Simulation summary

HfTiV2O8 (space group Pm), +1.6% biaxial strain in the (010) plane
functional: DFT-PBEsol
volume: 17.3 Å^3/atom

ordered GeS0.5Se0.5 (space group P21/m, #11)
functional: GW (G₀W₀@PBE)
calculated minimum direct band gap: 1.411 eV
measured: GeS0.5Se0.5 (alloy, Pnma): smallest direct gap = 1.38 eV (polarised absorption and photoreflectance)

orthorhombic tridymite (SiO2) (space group C2221, #20), -4.5% uniaxial strain along [010], other dimensions held
functional: DFT (LDA)
calculated band gap E_g: 5.58 eV
measured: unstrained SiO2 (quartz, P3121): band gap = 9.0 eV (approximate)

GeSe, sheet
functional: DFT-PBEsol
electron affinity: 3.42 eV

ordered GaP0.75As0.25 (space group Cm, #8)
functional: DFT-PBEsol
volumetric mass density: 4.478 g cm⁻³
average nearest-neighbor distance: 2.362 Å
cell parameter a: 12.88 Å
lattice parameter b: 3.886 Å
lattice constant c: 6.724 Å
conventional unit-cell parameter β: 100.1 degrees

iridium platinum nickel germanide (Ir2PtNiGe4) (space group Pm, #6)
functional: DFT-PBE
remark: doubtful: it includes the strain energy of another functional's geometry
ΔH_f: -0.36 eV atom⁻¹

strontium nickel silicide (Sr2Ni2Si3) (space group Cmcm, #63)
functional: DFT-PBE
net magnetization: 0.00 μB per atom

yttrium scandium nitride (Y3Sc2N5) (space group R-3m, #166)
functional: DFT-PBEsol
frequency of the lowest Γ-point optical mode (negative values denote imaginary frequencies): 97.04 cm^-1

PbB2GeO6 (space group R-3, #148), -1% biaxial strain in the (0001) plane
functional: CHGNet 0.3.0 (machine-learned potential)
E_strain: 1.780 meV per atom
⟨σ_∥⟩ (tension positive): -2.384 GPa

Si2C3 (space group I-4m2, #119), +2.4% uniaxial strain along [001]
functional: GFN1-xTB (tight binding)
m_e*: 0.54 mₑ

intermetallic Mg2LaNi9 (space group R-3m, #166)
functional: DFT-PBEsol
ΔH_f: -0.24 eV atom⁻¹

ordered Sc2FeIn0.5Al0.5 (space group Pmmm, #47), +2.4% biaxial strain in the (010) plane
functional: revPBE
calculated band gap E_g: 0.00 eV

strontium tin titanium oxide (Sr2SnTiO6) (space group I4/m, #87), -1% biaxial strain in the (100) plane
functional: DFT-PBEsol
E_strain: 2.878 meV per atom
⟨σ_∥⟩ (tension positive): -3.483 GPa

hafnium niobium nitride (Hf2NbN2) (space group R3m, #160)
functional: DFT-PBE
volumetric mass density: 11.80 g cm⁻³
average nearest-neighbor distance: 2.243 Å
cell parameter a: 3.184 Å
lattice constant c: 22.99 Å
avg. NN distance at the Nb site (3 neighbors): 2.219 Å

ordered Ge0.5Si0.5O2 (space group Imm2, #44), at 7.5 GPa
functional: DFT-r2SCAN
calculated band gap E_g: 4.90 eV

Mg5ZnO6 (space group C2/m), -3% biaxial strain in the (001) plane
functional: PBE0
calculated minimum direct band gap: 6.428 eV

Sn3ReS6Se2 (space group P3m1, #156)
functional: vdW-DF
DOS near E_F (about ±0.4 eV): 0.260 states/eV per atom

ordered In0.25Ga0.375Al0.375N (space group Pm, #6)
functional: PET-OMat-S (machine-learned potential)
volume: 12.3 Å^3/atom

hafnium zirconium tantalum silicide (Hf4ZrTa5Si6) (space group P3, #143), +1.2% biaxial strain in the (0001) plane
functional: DFT-PBE
calculated band gap E_g: 0.00 eV

iron bromide (FeBr2), sheet, on the lattice of CuBr2
functional: optB88-vdW
net magnetization: 1.34 μB per atom

Mg3As2 (space group Pn-3m)
functional: PBE+D3
volume: 23.1 Å^3/atom
measured: volume = 22.70 Å³/atom (diffraction)

Mg3SnSi2N6 (space group P31m, #157), +2% biaxial strain in the (11-20) plane, other dimensions held
functional: PBE+D3
calculated minimum direct band gap: 0.244 eV

scandium yttrium indium oxide (Sc2Y3In3O12) (space group R3, #146)
functional: LAK
m_e*: 0.43 mₑ

TiSiC2 (space group P3m1, #156), +1.2% biaxial strain in the (0001) plane
functional: DFT-PBE
cell parameter a: 3.288 Å
lattice constant c: 5.086 Å
volumetric mass density: 3.486 g cm⁻³
average nearest-neighbor distance: 1.930 Å
d_min(Si–first shell): 1.887 Å
d_max from Si to its first coordination shell: 1.961 Å